In$_2$Ga$_2$PSb$_3$ [R3m, rhombohedral] | GAM | V/N 31.9 Å^3/atom
Pb4Mg3Se2Te5 [R3m] | revPBE0 | V/N 39.2 Å^3/atom
Li$_2$Ge$_2$AsP [Pm, monoclinic] | LDA (remark: doubtful: it includes the strain energy of another functional's geometry) | mixing enthalpy with respect to R3m LiGeP and R3m LiGeAs 4.101 meV atom⁻¹
Ga$_3$AlN$_4$ (gallium aluminum nitride) [R3m, rhombohedral] | HISS | V/N 10.9 Å^3/atom
Cd$_5$Cu intermetallic [P4/mmm, tetragonal] | HSE06 (remark: doubtful: it relaxed to a cell whose proportions differ from the given one's by over 8%) | minimum optical phonon frequency ω$_{min}$ at the Γ point (imaginary modes negative) 35.36 cm-1
cadmium monosulfide [P4$_2$/mnm, tetragonal] | r2SCAN+D4 | average high-frequency dielectric constant 5.162 | long-wavelength index of refraction (isotropic average) 2.272; vs experiment: CdS (phase not stated): refractive index 2.5 (average index, visible); CdS (wurtzite, P63mc): electronic permittivity 5.2 (averaged)
Zr$_6$NiGa$_2$ intermetallic [P$\bar{6}$2m, hexagonal] | HSE06 | V/N 19.9 Å^3/atom
Zr$_5$Co intermetallic [P4/mmm, tetragonal], +3% shear, axes [100] and [001] | optB88-vdW | N(E) within ~0.2 eV of E$_F$ 1.142 states/eV per atom
La$_4$P$_3$Se [I4/mmm, tetragonal] | r²SCAN | calculated density 5.393 g/cm³ | average nearest-neighbor distance 3.007 angstrom | a 6.074 angstrom | lattice parameter c 12.14 angstrom | mean La-site bond distance (CN = 6) 3.037 angstrom
NbTi$_3$ intermetallic [I4/mmm, tetragonal] | PBEsol | minimum optical phonon frequency ω$_{min}$ at the Γ point (imaginary modes negative) 113.8 cm-1
elpasolite Rb$_2$NaAlF$_6$ [Fm$\bar{3}$m, cubic] | LDA | theoretical minimum vertical band gap 6.901 eV
PbTe3 [P4/mmm], on the lattice of SnTe3 | SCAN (remark: doubtful) | N(E) within ~0.2 eV of E$_F$ 0.413 states/eV per atom | average v$_F$ 10.83 10⁵ m/s
KGaGeSe$_3$S [P1, triclinic] | PBEsol | longitudinal wave velocity of the polycrystalline aggregate 2.966 km/s | transverse elastic wave velocity in the polycrystal 1.676 km/s | Θ$_D$ (elastic) 182.1 K
HfMo [Cmme] | LDA | N(E) within ~0.2 eV of E$_F$ 1.062 states/eV per atom | average v$_F$ 3.822 10⁵ m/s
CsK$_2$BiF$_6$ (cesium potassium bismuth fluoride) [R3, rhombohedral] | SevenNet-l3i5 (machine-learned potential) | bulk modulus K 23 GPa
Si$_4$C$_3$Ge [Pmm2, orthorhombic], P = 3 GPa | HSE06 | theoretical band gap E$_g$ 0.00 eV
TiRu$_2$Al$_3$ intermetallic [P4/mmm, tetragonal] | HSE06 | V/N 14.2 Å^3/atom
Pb$_6$CdSTe$_6$ [R3m, rhombohedral] | PBEsol | minimum optical phonon frequency ω$_{min}$ at the Γ point (imaginary modes negative) 23.75 cm-1
Nb$_2$CSi [Imm2, orthorhombic] | PBEsol | G$_{VRH}$ 90.04 GPa | E$_{VRH}$ 240.3 GPa | VRH Poisson's ratio 0.334 | longitudinal wave velocity of the polycrystalline aggregate 7.062 km/s | transverse elastic wave velocity in the polycrystal 3.523 km/s | Θ$_D$ (elastic) 501.4 K
Cs$_2$Rb$_2$TeHI [Imm2, orthorhombic] | PET-MAD-S 1.6+D3(BJ) (machine-learned potential) | bulk modulus K 12 GPa
CdGaSbSe [R3m, rhombohedral] | PET-OMAD-S (machine-learned potential) | G$_{VRH}$ 21.17 GPa | E$_{VRH}$ 55.45 GPa | elastic constant C$_{11}$ 82.18 GPa | elastic constant C$_{12}$ 33.34 GPa | elastic constant C$_{13}$ 28.88 GPa | elastic constant C$_{33}$ 90.79 GPa
In$_4$BSb$_5$ [Imm2, orthorhombic], biaxially strained by -0.5% in the (001) plane | r2SCAN+D4+SOC | V/N 30.7 Å^3/atom
4H-SiC [P63mc] | Tersoff (force field) (remark: without LO-TO splitting) | maximum zone-center phonon frequency (no LO-TO splitting) 974 cm-1; vs experiment: SiC (3C (zinc blende), F-43m): highest zone-centre phonon 797.5 cm⁻¹ (292 K, FTIR reflectance)
Sc$_4$Al$_3$N$_7$ (scandium aluminum nitride) [R3m, rhombohedral] | r²SCAN (remark: without LO-TO splitting) | maximum zone-center phonon frequency (no LO-TO splitting) 762 cm-1
NaIrTe$_2$ (sodium iridium telluride) [P6$_3$/mmc, hexagonal], biaxially strained by -0.75% in the (0001) plane | r²SCAN | E(ε) − E(0) 1.268 meV atom⁻¹ | average in-plane stress (tensile positive) -1.044 GPa
NbZr2C [Cmcm], +1% biaxial strain in the (010) plane | PET-OMat-S (machine-learned potential) | minimum optical phonon frequency ω$_{min}$ at the Γ point (imaginary modes negative) 16.46 cm-1
Zn3SSeTe [Cm], +3.38% shear strain between [001] and [010] | HSE06 | theoretical minimum vertical band gap 2.106 eV
MgHgS$_2$ (magnesium mercury sulfide) [C2/m, monoclinic], at the lattice parameters of MgHgSe$_2$ | WC | theoretical minimum vertical band gap 1.671 eV
Ti4Te3Se [C2], on the lattice of Hf4Te3Se | r²SCAN (remark: without LO-TO splitting) | maximum zone-center phonon frequency (no LO-TO splitting) 218 cm-1
Cd$_5$S$_2$SeTe$_2$ [R3m, rhombohedral] | Stillinger-Weber (force field) | elastic constant C$_{44}$ 25.67 GPa | VRH Poisson's ratio 0.271 | longitudinal wave velocity of the polycrystalline aggregate 3.920 km/s | transverse elastic wave velocity in the polycrystal 2.197 km/s | Θ$_D$ (elastic) 237.4 K
Pt$_5$Ag intermetallic [Cmmm, orthorhombic] | MACE-MPA-0 (machine-learned potential) | ΔE$_f$ 0.03 eV atom⁻¹
MnRuNiGa intermetallic [I$\bar{4}$m2, tetragonal] | r²SCAN | N(E) within ~0.4 eV of E$_F$ 0.476 states/eV per atom | spin polarisation in the vicinity of the Fermi level 69.75 % | maximum local spin moment 3.528 μB